Simulation summary

* Ba3CrN3 (P63/m), (0001) surface, 10.8 Å film: HSE06 theoretical E$_g$^dir 0.396 eV
* GaIn$_4$P$_4$As(0 1 0) surface (Imm2), film thickness 8.2 Å: HISS theoretical E$_g$^dir 2.123 eV
* BaAuSbSe3 (P21/m), (010) surface, 6.1 Å film: r2SCAN theoretical E$_g$^dir 1.216 eV
* ZnPSeS$_2$ (C2/m), 2D form, 2-layer stack: LDA theoretical E$_g$^dir 2.037 eV
* ZrSe$_2$ (zirconium(IV) selenide) (R-3m): rVV10 theoretical E$_g$^dir 1.039 eV; vs experiment: ZrSe2 (P-3m1): smallest direct gap 1.61 eV
* CaSnO$_3$ (calcium metastannate), (110) slab, ~12 Å thick, indexed on the ordered crystal's axes: MS1 theoretical E$_g$^dir 2.034 eV
* KBH4 (P42/nmc), (001) surface, 13.0 Å film: HISS theoretical E$_g$^dir 7.514 eV
* AlSc$_2$Y$_2$N$_5$ (C2/m): HISS theoretical E$_g$^dir 2.844 eV
* RbIrTe2 (R-3m), (11-20) surface, 10.3 Å film: SCAN theoretical E$_g$^dir 0.416 eV
* Al$_5$PAsSb$_3$ (Imm2): sX-LDA theoretical E$_g$^dir 1.258 eV
* AlIr$_2$Ta$_2$Sb (I-42d): r2SCAN theoretical E$_g$^dir 0.807 eV
* Zn$_2$HgS$_2$Se(11-20) surface (R3m), film thickness 9.8 Å: HSE06 theoretical E$_g$^dir 2.081 eV